Computed values

| compound | symmetry | system | functional | remark | result | measured |
|---|---|---|---|---|---|---|
| InB3N4 | P-6m2 | - | r²SCAN+rVV10 | doubtful | average DOS within approximately ±0.2 eV of the Fermi level 0.107 states/eV per atom | - |
| zirconium aluminum carbide (Zr5Al2C3) | R-3m | ε = +3% along [11-20], all other strain components zero | DFT (PBEsol) | - | average DOS within approximately ±0.2 eV of the Fermi level 0.297 states/eV per atom; energy relative to the unstrained structure 13.05 meV per atom; stress along the uniaxial loading direction (positive for tension) 8.361 GPa | - |
| HfSe2 (hafnium(IV) selenide) | P63/mmc | external pressure of 2 GPa | DFT (PBE) | - | average DOS within approximately ±0.2 eV of the Fermi level 0.193 states/eV per atom | - |
| TiPdSi2 | P21/m | +1.6% biaxial strain in the (100) plane, other dimensions held | revPBE | - | average DOS within approximately ±0.2 eV of the Fermi level 0.354 states/eV per atom | - |
| In4NPAs2 | R3m | - | DFT (LDA) | - | average DOS within approximately ±0.2 eV of the Fermi level 0.095 states/eV per atom | - |
| La-Al-In compound La2Al3In | Pmm2 | under biaxial strain of +2% in the (001) plane, other dimensions fixed | DFT (PBEsol) | - | average DOS within approximately ±0.2 eV of the Fermi level 0.563 states/eV per atom; energy relative to the unstrained structure 9.087 meV per atom; average of the two in-plane principal stresses (tension taken as positive) 2.858 GPa | - |
| Mg-Li compound MgLi2 | Fd-3m | under biaxial strain of +2% in the (001) plane, other dimensions fixed | DFT (r2SCAN) | - | average DOS within approximately ±0.2 eV of the Fermi level 0.480 states/eV per atom; energy relative to the unstrained structure 2.505 meV per atom; average of the two in-plane principal stresses (tension taken as positive) 0.968 GPa | - |
| WMoP3Bi | Cm | - | DFT (r2SCAN) | - | average DOS within approximately ±0.2 eV of the Fermi level 0.167 states/eV per atom | - |
| W4MoCAs4 | P3m1 | under biaxial strain of -1.5% in the (11-20) plane | DFT (PBE) | - | average DOS within approximately ±0.2 eV of the Fermi level 0.454 states/eV per atom; energy relative to the unstrained structure 8.692 meV per atom; average of the two in-plane principal stresses (tension taken as positive) -6.417 GPa | - |
| Si5C3 | Cm | +0.75% shear strain between [001] and [010] | DFT (r2SCAN) | - | average DOS within approximately ±0.2 eV of the Fermi level 0.100 states/eV per atom; energy relative to the unstrained structure 0.302 meV per atom; shear stress σs 1.020 GPa | - |
| MoSiC2 | R3m | - | MS2 | - | average DOS within approximately ±0.2 eV of the Fermi level 0.366 states/eV per atom; average Fermi velocity 3.192 10⁵ m/s | - |
| cubic Laves phase lanthanum dialuminide | - | - | vdW-DF-cx | - | average DOS within approximately ±0.2 eV of the Fermi level 0.639 states/eV per atom; Hill-averaged shear modulus GH 47.55 GPa; E_VRH 116.6 GPa; elastic stiffness coefficient c11 145.4 GPa; elastic stiffness coefficient c12 33.78 GPa; elastic stiffness coefficient c44 42.72 GPa | C11 = 144 GPa |
| Pb2CGe | P-4m2 | - | PW91 | - | average DOS within approximately ±0.2 eV of the Fermi level 0.367 states/eV per atom | - |
| CaC2-type lutetium dicarbide | - | - | DFT (r2SCAN) | - | average DOS within approximately ±0.2 eV of the Fermi level 0.217 states/eV per atom; average Fermi velocity 10.52 10⁵ m/s | - |
| RuCuAl4 | P4/mmm | +1.5% biaxial strain in the (110) plane, other dimensions held | DFT (PBEsol) | - | average DOS within approximately ±0.2 eV of the Fermi level 0.359 states/eV per atom; energy relative to the unstrained structure 6.173 meV per atom; average of the two in-plane principal stresses (tension taken as positive) 4.029 GPa | - |
| ZrPtP2Cl2 | P2/m | - | DFT (PBEsol) | - | average DOS within approximately ±0.2 eV of the Fermi level 0.278 states/eV per atom | - |
| hafnium molybdenum niobium nitride (HfMoNbN3) | Imm2 | external pressure of 16 GPa | DFT (PBEsol) | - | average DOS within approximately ±0.2 eV of the Fermi level 0.384 states/eV per atom | - |
| Cd2InSbO2 | I4/mmm | at 2.5 GPa | DFT (PBEsol) | - | average DOS within approximately ±0.2 eV of the Fermi level 0.125 states/eV per atom | - |
| tin platinum selenide (SnPt2Se6) | P-3m1 | - | DFT (LDA) | - | average DOS within approximately ±0.2 eV of the Fermi level 0.192 states/eV per atom | - |
| lithium manganese arsenide (LiMnAs) | P4/nmm | uniaxial strain ε = +2% along [110] | DFT (PBEsol) | - | average DOS within approximately ±0.2 eV of the Fermi level 0.416 states/eV per atom; spin polarisation of the electronic states near the Fermi level 2.09 %; highest spin moment of any atom 1.684 μB; energy relative to the unstrained structure 3.020 meV per atom; stress along the uniaxial loading direction (positive for tension) 3.456 GPa | unstrained LiMnAs (tetragonal, antiferromagnetic, P4/nmm): ordered moment = 3.72 μB (for Mn, 1.6 K, neutron powder diffraction) |
| ScN (scandium(III) nitride) | Fm-3m | ε = +2% along [111], all other strain components zero | DFT (LDA) | - | average DOS within approximately ±0.2 eV of the Fermi level 0.033 states/eV per atom; energy relative to the unstrained structure 5.818 meV per atom; stress along the uniaxial loading direction (positive for tension) 9.000 GPa | - |
| silver copper palladium antimonide (AgCuPdSb) | F-43m | - | WC | - | average DOS within approximately ±0.2 eV of the Fermi level 0.286 states/eV per atom; average Fermi velocity 8.311 10⁵ m/s | - |
| LaMnSi2 | Cmcm | - | LAK | - | average DOS within approximately ±0.2 eV of the Fermi level 0.444 states/eV per atom; spin polarisation of the electronic states near the Fermi level -14.14 %; highest spin moment of any atom 3.418 μB | ordered moment = 2.07 μB (TbFeSi2 type, for Mn, neutron diffraction) |
| Te (tellurium) | C2/m | - | r²SCAN+rVV10 | doubtful | average DOS within approximately ±0.2 eV of the Fermi level 0.159 states/eV per atom | - |